Simulation summary

According to SevenNet-l3i5 (machine-learned potential), Cd6 S5 Te1 (P3m1) (remark: without LO-TO splitting) has an ω_max(Γ) of 280 cm-1. At the DFT (PBEsol) level, LaFeSi (P4/nmm) (+1% uniaxial strain along [110]) (remark: without LO-TO splitting) shows an ω_max(Γ) of 384 cm-1. At the DFT (PBEsol) level, chalcopyrite AgInSe2 (I-42d) (-1% biaxial strain in the (001) plane) (remark: without LO-TO splitting) shows an ω_max(Γ) of 205 cm-1. Experiment gives unstrained AgInSe2 (I-42d) a highest zone-centre phonon of 219 cm⁻¹ (single crystal, polarised far-infrared reflectivity at room temperature). At the DFT (PBE) level, high quartz (silica) (ε = +1% along [0001], all other strain components zero) (remark: without LO-TO splitting) shows an ω_max(Γ) of 1152 cm-1. As measured, unstrained SiO2 (P42/mnm) has a highest zone-centre phonon of 966.2 cm⁻¹ (Raman). At the DFT (PBEsol) level, indium(III) oxide (In2O3) (R3m) (remark: without LO-TO splitting) shows an ω_max(Γ) of 593 cm-1. In experiments on In2O3 (cubic bixbyite, Ia-3), the highest zone-centre phonon is 636.2 cm⁻¹ (single crystal, 10 K, Raman spectroscopy). At the PET-OMat-S (machine-learned potential) level, Bi1 O6 Ru2 Ti1 (R3) (remark: without LO-TO splitting) shows an ω_max(Γ) of 572 cm-1. According to DFT (PBEsol), ordered ZnSe0.5Te0.5 (Pmn21) (remark: without LO-TO splitting) has an ω_max(Γ) of 213 cm-1. According to PET-MAD-S 1.6 (machine-learned potential), Ge3SSe2 (P-3m1) (remark: without LO-TO splitting) has an ω_max(Γ) of 211 cm-1.